Simulation summary

[r2SCAN] MoHgInF6 [P312] (remark: without LO-TO splitting): highest zone-center phonon frequency = 629 cm-1
[rVV10] 2H-tin disulfide, +0.8% (10-10) biaxial strain (remark: without LO-TO splitting): highest zone-center phonon frequency = 312 cm-1; vs expt.: unstrained SnS2 (P-3m1): highest zone-centre phonon 339 cm⁻¹ (single crystal, room-temperature far-infrared reflectivity)
[PBEsol] ordered K2Si0.5Ge0.5Sb2 [#23] (remark: without LO-TO splitting): highest zone-center phonon frequency = 331 cm-1
[MACE-MPA-0 (machine-learned potential)] Rh2BaGeAs [#107] (remark: without LO-TO splitting): highest zone-center phonon frequency = 235 cm-1